formula, space group, system, method, result, lab value
indium, No. 64, -, GGA-PBEsol, lowest optical-branch frequency at the BZ center (negative for an imaginary mode) 48.42 cm-1; λ_e-ph 0.408; electron mean free path at room temperature 12.85 nm, "In (I4/mmm): electron–phonon coupling constant 0.81 (empirical, from tunnelling, Tc and specific heat)"
cubic rhenium trioxide, -, -2% equibiaxial strain in (111), GGA-PBEsol, ρλ along the c-axis 12.47 10⁻¹⁶ Ω m²; strain energy 10.22 meV per atom; ⟨σ_∥⟩ (tension positive) -6.295 GPa, -
AlBNP, No. 156, [1-100] axis strained uniaxially by -1%, GGA-PBEsol, volume 11.4 Å3/atom, -
cubic calcium fluoride, -, -, DFT-LDA, volume 12.9 Å3/atom, volume 13.59 Å³/atom (diffraction)